Calculated properties

vdW-DF run on (001) WCoP surface in Pnma, 10.0 Å film finished: work function = 4.12 eV
r²SCAN+rVV10 run on ordered K0.5Li0.5NbO3 in R3 (remark: doubtful: it includes the strain energy of another functional's geometry) finished: formation enthalpy = -2.83 eV/atom
DFT-PBEsol run on (11-20) 211 MAX phase AlV2C surface, 5.8 Å film finished: γ_surf = 3.12 J/m²
DFT-r2SCAN run on ordered Cd0.5Hg0.5S in R3m, arsenic replacing sulfur (AsS) (next to 3 Cd and 1 Hg), 1 in 14 finished: unit cell dimension a = 4.189 Å, c lattice constant = 20.50 Å, average nearest-neighbor distance at the 4-coordinate dopant site = 2.568 Å, volumetric strain based on volume per atom = 0.608 %
DFT-PBE run on rutile GeO2 in P42/mnm, (001) surface, 7.3 Å film finished: calculated bandgap energy = 0.49 eV; vs observed: bulk GeO2 (rutile, P42/mnm): band gap = 4.68 eV (10 K, optical absorption)
DFT-r2SCAN run on CuGaAlO4 in Cm (remark: doubtful) finished: DOS near EF (about ±0.4 eV) = 0.333 states/eV per atom
DFT-PBEsol run on (010) TiGe2 surface in Immm, 3.5 Å film finished: γ_surf = 1.27 J/m²
DFT-HSE06 run on PbS, 2D sheet (remark: doubtful) finished: ionization energy = 7.44 eV
RPBE run on B6P in R-3m, neutral boron interstitial (B_i), 28-atom cell, P-rich (remark: doubtful: it includes the strain energy of another functional's geometry) finished: defect formation energy = 5.49 eV
DFT-PBEsol run on La4O2Se3S in Pmc21 finished: average bond length from Se to its 3 closest atoms = 2.985 Å
optB86b-vdW run on CSi3 in Pm, aluminum replacing silicon (AlSi) (site 9 of 9), 1 in 18 (remark: doubtful: it includes the strain energy of another functional's geometry) finished: substitutional energy = -0.79 eV
PBE+D4 run on MgCdI4, sheet (remark: doubtful: it includes the strain energy of another functional's geometry) finished: enthalpy of mixing from the two-dimensional end members CdI2 and MgI2 of the same structure type = 4.193 meV/atom
DFT-PBEsol run on 4H-ZnS, selenium replacing sulfur (SeS) (site 2 of 2), 1 in 16 finished: unit cell dimension a = 3.798 Å, c lattice constant = 12.43 Å, average nearest-neighbor distance at the 4-coordinate dopant site = 2.406 Å, volumetric strain based on volume per atom = 0.792 %
HSE06@PBE run on AlCl3 in C2/m, sheet, 1 layer finished: conduction band minimum below the vacuum level = 1.77 eV
DFT (LDA) run on BeSnP2, (110) film, about 10 Å thick (on the ordered crystal's own axes), with Sb for the outermost P finished: conduction band minimum below the vacuum level = 4.35 eV
HSE06@PBE run on (001) CsI3 surface in Pnma, 10.1 Å film finished: ionization energy = 6.55 eV
DFT-PBE run on (10-10) Ni2Pd surface in P-3m1, 6.9 Å film finished: spin polarization ratio near the Fermi energy = -74.56 %
PET-OMat-S (machine-learned potential) run on NiCo2Fe3 in P4/mmm finished: GH = 36.16 GPa, E_Hill = 101.0 GPa, second-order elastic constant C11 = 171.7 GPa, second-order elastic constant C12 = 170.9 GPa, second-order elastic constant C13 = 150.7 GPa, second-order elastic constant C33 = 184.4 GPa
PBE+D3(BJ) run on V2CO2 in I-4m2, sheet, 3 layers finished: energy of cleavage = 0.47 J/m²
DFT-PBE run on (110) NiPt2Fe surface in P4/mmm, 3.8 Å film finished: γ_surf = 2.04 J/m²
RPBE run on CdSrSbF in P4/nmm (remark: without LO-TO splitting) finished: top zone-centre optical mode = 220 cm^-1
DFT-PBE run on (11-20) GaInNAs surface in R3m, 7.4 Å film finished: γ_surf = -0.10 J/m²
revTPSS run on (10-10) ordered Sn0.25Si0.75 surface in P-3m1, 7.0 Å film, hydrogen-capped finished: ionization energy = 4.45 eV
DFT-PBEsol run on TaNbW2S7O in Cm finished: DOS near EF (about ±0.4 eV) = 0.375 states/eV per atom